First-principles data

compound, symmetry, case, method, remark, result, experimental value
ScSeF, "C2/m, no. 12", on the lattice of InSeF, vdW-DF-cx, -, calculated smallest direct gap 2.328 eV, -
ScAs, Pm-3m, on the lattice of ScSb, HSE06 hybrid DFT, doubtful, average Fermi velocity 3.798 10⁵ m/s, -
Li2HgSiSe4, Ama2, -, DFT (PBEsol), -, compression modulus 35 GPa, -
AgCuCd4, "C2/m, no. 12", -, PET-OMat-S (machine-learned potential), -, polycrystalline shear modulus in the Voigt-Reuss-Hill approximation 13.73 GPa; Young's modulus (Voigt–Reuss–Hill average) 38.48 GPa; ν_H 0.402; isotropic aggregate V_P 3.054 km/s; aggregate shear-wave velocity V_S 1.238 km/s; Debye temperature (elastic) 155.9 K, -
LuZrInAl, "P4mm, no. 99", on the lattice of HfZrInAl, DFT (PBEsol), -, N(E) within ~0.2 eV of E_F 0.835 states/eV per atom; average Fermi velocity 3.326 10⁵ m/s, -
MnCoGe, Pnma, -, r2SCAN meta-GGA, -, N(E) within ~0.4 eV of E_F 0.353 states/eV per atom; DOS spin polarization near E_F -8.82 %; largest atomic spin magnetic moment 3.436 Bohr magnetons, "ordered moment = 3.54 μB (for Mn, 1.2 K, neutron powder diffraction)"
Cs2H2SSe, P-1, P-1 order with 100% unlike pairs, DFT (PBEsol), -, energy relative to the ordered P1 structure -1.022 meV atom⁻¹, -
Cu3VSe2Te2, Cmm2, Cmm2 order, HSE06 hybrid DFT, -, unit-cell edge length a 8.055 Å; b lattice parameter 8.411 Å; unit cell dimension c 5.811 Å; ρ_calc 5.523 g/cm3; average nearest-neighbor distance ⟨d_NN⟩ 2.409 Å, -
TaRe3S5Te3, "Pm, no. 6", -, MS-B86bl, -, N(E) within ~0.4 eV of E_F 0.264 states/eV per atom, -
AlB3As4, R3m, -, GFN1-xTB (tight binding), -, N(E) within ~0.2 eV of E_F 0.045 states/eV per atom, -
Zn6Te5Se, "C2/m, no. 12", -, DFT (PBEsol), -, formation energy -0.19 eV atom⁻¹, -
Cu2ZnSnS3Se, "Cc, no. 9", -, optB88-vdW, -, N(E) within ~0.4 eV of E_F 0.319 states/eV per atom, -
Zr2FeSi2, C2/m, "-1.5% uniaxial strain along [001], other dimensions held", PET-OMat-S (machine-learned potential), -, strain energy per atom 3.062 meV atom⁻¹; uniaxial stress (tension positive) -4.156 GPa, -
Y4HfRh5, "P4/mmm, no. 123", -, r2SCAN meta-GGA, -, mean atomic volume 19.4 Å³ per atom, -
BaSiP2O8, "C2/m, no. 12", -0.8% biaxial strain in the (001) plane, HSE06 hybrid DFT, -, calculated bandgap 7.44 eV, -
Ti3Pd5, "P4/mmm, no. 123", -, DFT (PBEsol), -, formation energy -0.63 eV atom⁻¹, -